First-principles data

- Li2InV in P6_3/mmc, at 2 GPa: DFT (LDA) net magnetization 0.62 μB per atom
- wüstite (ferrous oxide), +2% biaxial strain in the (001) plane, other dimensions held: DFT (LDA) (remark: doubtful) net magnetization 1.94 μB per atom
- manganese diboride in P6/mmm, +3% biaxial strain in the (0001) plane, other dimensions held: DFT (LDA) net magnetization 0.00 μB per atom [observed: unstrained MnB2 (P6/mmm): saturation moment per atom 0.19 μB (per Mn atom, corrected for Mn3B4 impurity)]
- Cr3RuAs4 in P2/m: DFT-PBEsol net magnetization 0.93 μB per atom
- CrVTe4 in P2/m, +1.8% shear strain between [010] and [001]: vdW-DF-cx net magnetization 0.61 μB per atom
- NbCr3C4 in C2/m, spins alternating (010) planes: rev-vdW-DF2 net magnetization 0.00 μB per atom
- Nd2PtO4 in Fmmm: DFT-r2SCAN net magnetization 0.00 μB per atom
- Fe3Co2Ni in P4/mmm, -3.6% biaxial strain in the (001) plane: DFT-PBEsol net magnetization 2.04 μB per atom
- lacunar spinel Mo4AlS8 in F-43m, at 4.5 GPa: AM05 (remark: doubtful: the smearing may have much effect on the result) net magnetization 0.00 μB per atom
- Ba2AsVO6 in Amm2: DFT-PBE (remark: doubtful: the k-mesh, or the interpolation on it, may be too coarse) net magnetization 0.07 μB per atom
- MoReTe4 in P-6m2: DFT-PBE net magnetization 0.00 μB per atom
- Mn3Sn in P6_3/mmc, spins ferromagnetic: revTPSS net magnetization 1.31 μB per atom
- EuPb3 in P4/mmm: optB88-vdW+U net magnetization 0.00 μB per atom
- potassium hexafluoromolybdate(III) in Fm-3m: HSE06@PBE net magnetization 0.30 μB per atom
- MnFePd in Cm: DFT-PBE net magnetization 0.00 μB per atom
- FeCoNi in P3m1, +1.5% biaxial strain in the (0001) plane: DFT-PBE net magnetization 1.61 μB per atom [observed: unstrained Fe0.333Co0.333Ni0.333 (alloy, Fm-3m): saturation moment per atom 1.702 μB (5 K, SQUID magnetometry)]
- Li2NiMn3O8 in R-3m: DFT (LDA) (remark: not the ground state) net magnetization 0.67 μB per atom [observed: LiNi0.5Mn1.5O4 (cation-ordered cubic spinel, P4332): saturation moment per atom 0.4571 μB (powder, 2 K, VSM magnetization isotherm)]
- Mn3Co3S8 in R-3m, +2.4% biaxial strain in the (0001) plane: DFT-PBE net magnetization 0.44 μB per atom
- LiFeF4 in I4_1/amd: PBE0 (remark: not the ground state) net magnetization 0.83 μB per atom
- Fe4GeO8 in P-1: PBE+U net magnetization 0.00 μB per atom
- NbCrSe2 in P-6m2, +2% biaxial strain in the (10-10) plane, other dimensions held: RPBE (remark: not the ground state) net magnetization 1.07 μB per atom
- TiWCo4 in F-43m: DFT-r2SCAN net magnetization 1.15 μB per atom
- H12CuPbN2O6 in P-1: vdW-DF-C09 net magnetization 0.05 μB per atom
- Sr2HfRuO6 in P4/mmm, -0.8% biaxial strain in the (100) plane: DFT-PBE (remark: doubtful) net magnetization 0.20 μB per atom